Simulation summary

At the EAM (force field) level, Mo5W3 (No. 123) shows an average volume per atom of 15.8 Å^3/atom.
According to r2SCAN+D3(BJ), niobium monoxide (No. 221) ((110)-plane biaxial strain: +1%) has an average volume per atom of 12.6 Å^3/atom. As measured, unstrained NbO (Pm-3m) has a volume of 12.44 Å³/atom (diffraction).